Calculated properties

rubidium iron telluride (RbFeTe2) (space group I4/mcm)
functional: DFT (PBE)
volume: 34 Å3/atom

FeF3 (space group Pm-3m)
functional: DFT (PBE)
volume: 15 Å3/atom
experiment: FeF3 (R-3c): volume 12.98 Å³/atom (diffraction)